GaAlO3 [#160], -1% (0001) biaxial strain
functional: MACE-MPA-0 (machine-learned potential)
average volume per atom: 9.8 Å^3/atom

K3GaSe3 [#14], -1.5% (010) biaxial strain
functional: PBE
average volume per atom: 32.3 Å^3/atom

VSnS4 [#156], ferromagnetic
functional: LDA
average volume per atom: 19.1 Å^3/atom

Cu6AlPb [#25]
functional: PET-OMAD-S (machine-learned potential)
average volume per atom: 13.4 Å^3/atom

Th2N2Se [#139]
functional: SevenNet-0+D3(BJ) (machine-learned potential)
average volume per atom: 20.3 Å^3/atom

TiSi3C4 [#6], P = 3 GPa
functional: PET-MAD-S 1.6 (machine-learned potential)
average volume per atom: 10.9 Å^3/atom

Cs2LiCr3F12 [#166]
functional: PBE+U
average volume per atom: 16.0 Å^3/atom

Pb3Ge2Se5 [#166], P = 2 GPa
functional: r2SCAN+rVV10
average volume per atom: 25.2 Å^3/atom

LiKBr2 [#123]
functional: PET-OMAD-S (machine-learned potential)
average volume per atom: 25.6 Å^3/atom

L12 LaPb3, +1% (001) biaxial strain
functional: r2SCAN+SOC
average volume per atom: 30.4 Å^3/atom
lab value: unstrained LaPb3 (Pm-3m): volume 29.52 Å³/atom (diffraction)

SrHgPBr [#25], +2% [010] uniaxial strain
functional: PBE+D3(BJ)
average volume per atom: 29.8 Å^3/atom

Ge2SSe3 [C2], +1.2% biaxial strain in the (001) plane
functional: PBEsol
average volume per atom: 26.3 Å^3/atom

Pb2STe [#6]
functional: LDA
average volume per atom: 29.9 Å^3/atom

4H-ZnS [P63mc], -1.5% biaxial strain in the (0001) plane
functional: PBE+D3(BJ)
average volume per atom: 19.4 Å^3/atom
lab value: unstrained ZnS (4-layer polytype, P63mc): volume 19.81 Å³/atom (diffraction)

W3ReS8 [P-6m2], at 4.5 GPa
functional: GFN1-xTB (tight binding)
remark: doubtful: it relaxed to a cell whose proportions differ from the given one's by over 8%
average volume per atom: 16.1 Å^3/atom

defect chalcopyrite cadmium selenogallate
functional: r2SCAN
average volume per atom: 26.1 Å^3/atom
lab value: volume 25.28 Å³/atom (diffraction)

Pb2Ti2P3Cl3 [#187], P = 1.5 GPa
functional: MACE-MPA-0 (machine-learned potential)
average volume per atom: 20.8 Å^3/atom

Sn2SO3 [R-3m]
functional: r2SCAN
average volume per atom: 16.6 Å^3/atom

Ga2PAs [Ima2]
functional: MACE-MPA-0 (machine-learned potential)
average volume per atom: 22.2 Å^3/atom

SnGe3O8 [#47]
functional: rigid-ion Morse (force field)
average volume per atom: 10.0 Å^3/atom

Ca2TiSiO6 [#225]
functional: PBEsol
average volume per atom: 10.1 Å^3/atom
lab value: volume 10.17 Å³/atom (diffraction)

WMo3C4 [#25]
functional: r2SCAN
average volume per atom: 10.4 Å^3/atom

TaNb2Co3 [#123], spin-restricted
functional: PBEsol
average volume per atom: 13.6 Å^3/atom

Sc4InN5 [#166], +1.5% (0001) biaxial strain
functional: PBEsol
average volume per atom: 11.7 Å^3/atom

CsCaClI2 [#123]
functional: PBE
average volume per atom: 42.9 Å^3/atom

ScB3N4 [#12]
functional: rev-vdW-DF2
average volume per atom: 10.0 Å^3/atom

HfNi2Si2 [#139]
functional: PET-MAD-S 1.6 (machine-learned potential)
average volume per atom: 13.3 Å^3/atom

Au2Sn [P63/mmc]
functional: PBEsol
average volume per atom: 19.7 Å^3/atom

Sc2In2Al3N7 [#8]
functional: PBEsol
average volume per atom: 10.5 Å^3/atom

MgZn4O5 [#156], +1% (0001) biaxial strain
functional: PBEsol
average volume per atom: 12.0 Å^3/atom

InBAs2 [R3m]
functional: PET-OMat-S (machine-learned potential)
average volume per atom: 21.2 Å^3/atom

CePbAl2O6 [#155], -1.2% (0001) biaxial strain
functional: PBE
average volume per atom: 10.9 Å^3/atom